1. cinnabar mercury telluride: rev-vdW-DF2 (remark: without LO-TO splitting) top zone-centre optical mode 159 cm⁻¹; vs lab value: HgTe (zinc blende, F-43m): highest zone-centre phonon 116 cm⁻¹ (film, 1.5 K, resonant Raman scattering)
2. Ge3Si5 (Cmm2): GFN1-xTB (tight binding) (remark: without LO-TO splitting) top zone-centre optical mode 435 cm⁻¹
3. manganese(II) bromide (MnBr2), sheet, under an in-plane biaxial strain of +1%: GGA-PBEsol (remark: without LO-TO splitting) top zone-centre optical mode 234 cm⁻¹
4. NbCoCu (Imma): PET-OMat-S (machine-learned potential) (remark: without LO-TO splitting) top zone-centre optical mode 367 cm⁻¹